Q: What does PBE0@PBE give for monoclinic ordered SnGe1.5Si0.5N4 (Pm)?
A: The calculated minimum vertical band gap is 3.177 eV.

Task: estimate the Stillinger-Weber (force field) result for wurtzite GaN (P63mc) (+2.4% biaxial strain in the (0001) plane).
Answer: lowest q = 0 optical phonon frequency ν_opt (minus sign if imaginary) 170.0 1/cm

Q: What does PW91 give for trigonal InAl2Sb2As (P3m1)?
A: The mean atomic volume is 30.2 Å3/atom.

Task: estimate the DFT (PBE) result for cubic Mg2AuAg (Fm-3m).
Answer: electronic DOS in a window of about ±0.2 eV centered on the Fermi energy 0.276 states/eV per atom and mean Fermi velocity ⟨vF⟩ 12.57 10⁵ m/s

Q: What does EAM (force field) give for Fe3Co3Pd2Ni4 (Cm) (+2.4% uniaxial strain along [100])?
A: The ΔE vs. the undeformed cell is 2.856 meV per atom and the axial stress under uniaxial loading (tensile positive) is 3.305 GPa.

Q: What does DFT (PBEsol) give for tetragonal Ba2CoSi2O7 (ferromagnetic configuration)?
A: The heat of formation is -2.65 eV atom⁻¹.

Q: What does rev-vdW-DF2 give for tetragonal ordered Mg0.5Cd0.5GeO2 (P4mm)?
A: The heat of formation is -1.47 eV atom⁻¹.

Q: What does DFT (PBEsol) give for FeLa2BiO6 (R-3) (-1.6% uniaxial strain along [1-100])?
A: The mean atomic volume is 14.2 Å3/atom.

Q: What does r2SCAN+D3(BJ) give for Al3B5N8 (P3m1) (at 3 GPa)?
A: The mean atomic volume is 9.5 Å3/atom.

Q: What does DFT (PBE) give for rhombohedral ScIn3O6 (R3)?
A: The length of lattice vector a is 5.523 Å, the lattice parameter c is 14.71 Å, the mass per unit volume is 6.221 g/cm3 and the mean distance to the closest neighbouring atom is 2.127 Å.

Task: estimate the DFT (r2SCAN) result for orthorhombic TiTaSi2 (Pmm2) (under 2.5 GPa).
Answer: mean atomic volume 14.9 Å3/atom

Task: estimate the PBE+D3 result for c-BP.
Answer: bulk modulus B 166 GPa
As measured, it has a bulk modulus of 173 GPa.

Task: estimate the GW (G0W0 from PBE) result for tetragonal ordered Zr0.5Ti0.5O2 (P-4m2) (under 5 GPa).
Answer: calculated band gap 3.87 eV
Measurements on Zr0.5Ti0.5O2 (alloy, Pbcn) at ambient pressure find a band gap of 3.65 eV (diffuse reflectance at room temperature).

Task: estimate the DFT (PBE) result for Li3Ga (Fm-3m) (-1% uniaxial strain along [111]).
Answer: mean atomic volume 16.1 Å3/atom

Q: What does DFT (PBEsol) give for RuNiAl4 (R-3m) (+2% biaxial strain in the (10-10) plane)?
A: The lattice parameter c is 20.50 Å, the mass per unit volume is 4.629 g/cm3, the mean distance to the closest neighbouring atom is 2.467 Å, the minimum first-shell coordination distance d_min of Ru is 2.488 Å, the distance from Ru to its farthest first-shell neighbor is 2.581 Å and the perpendicular strain ε⊥ along the (10-10) normal is -2.075 %.

Q: What does DFT (PBE) give for monoclinic Ga5AlN6 (Cm)?
A: The electron effective mass is 0.18 m_0.

Q: What does r2SCAN+rVV10 give for hexagonal LiAlPI (P63mc) (remark: doubtful)?
A: The electronic DOS in a window of about ±0.2 eV centered on the Fermi energy is 0.076 states/eV per atom.

Q: What does DFT-LDA give for cubic Ag2CoBi (Fm-3m)?
A: The net magnetic moment μ is 0.27 μB per atom.

Q: What does PBE+D3(BJ) give for tetragonal P2OSe2 (P4/nmm) (same cell size and shape as As2OSe2)?
A: The mean distance to the closest neighbouring atom is 2.281 Å and the average distance from the P site to its first coordination shell is 2.368 Å.

Q: What does PET-OMAD-S (machine-learned potential) give for L12 NbCo3 (Pm-3m) ((001) plane strained biaxially by -2%) (remark: without LO-TO splitting)?
A: The maximum zone-center phonon frequency (no LO-TO splitting) is 272 1/cm.

Q: What does DFT (PBE) give for NbSiC2 (P63mc) (remark: without LO-TO splitting)?
A: The maximum zone-center phonon frequency (no LO-TO splitting) is 688 1/cm.

Task: estimate the DFT-LDA result for a sheet of GeSe (+4.8% uniaxial strain along a shortest lattice vector).
Answer: lowest q = 0 optical phonon frequency ν_opt (minus sign if imaginary) -61.43 1/cm

Q: What does DFT (PBEsol) give for trigonal TaWCN (P31m)?
A: The electronic DOS in a window of about ±0.4 eV centered on the Fermi energy is 0.112 states/eV per atom.

Task: estimate the DFT (PBEsol) result for C14 NbFe2.
Answer: electronic DOS in a window of about ±0.4 eV centered on the Fermi energy 1.405 states/eV per atom, spin polarization near the Fermi level -5.72 % and maximum local spin moment 1.354 μB

Q: What does MS2 give for B2 MgAu (Pm-3m)?
A: The electronic DOS in a window of about ±0.4 eV centered on the Fermi energy is 0.273 states/eV per atom.

Q: What does DFT (PBEsol) give for tetragonal Mo2N ((001) plane strained biaxially by +2%)?
A: The mean atomic volume is 12.0 Å3/atom.
As measured, unstrained Mo2N (I41/amd) has a volume of 11.76 Å³/atom (diffraction).

Task: estimate the DFT (PBEsol) result for cubic IrSi (P213).
Answer: lowest q = 0 optical phonon frequency ν_opt (minus sign if imaginary) 116.9 1/cm

Task: estimate the DFT (PBE) result for trigonal HfNbCrN3 (P3m1) (+2% strain along the [0001] axis, no transverse cell relaxation).
Answer: electronic DOS in a window of about ±0.2 eV centered on the Fermi energy 0.335 states/eV per atom, spin polarization near the Fermi level -5.13 % and maximum local spin moment 2.387 μB

Task: estimate the hybrid DFT (HSE06) result for orthorhombic Ba2TiSnO6 (Pmm2) (uniaxial strain ∥ [001]: +1.6%).
Answer: calculated minimum vertical band gap 4.043 eV

Q: What does GFN1-xTB (tight binding) give for orthorhombic Sn2PbSi5 (Cmm2) (remark: without LO-TO splitting)?
A: The maximum zone-center phonon frequency (no LO-TO splitting) is 438 1/cm.

Task: estimate the PBE+U result for orthorhombic KCdNiF6 (Imma).
Answer: heat of formation -2.41 eV atom⁻¹

Task: estimate the PBE0 result for rock-salt CsCl (Fm-3m).
Answer: calculated band gap 6.82 eV
Measurements on CsCl (Pm-3m) find a band gap of 8.0 eV.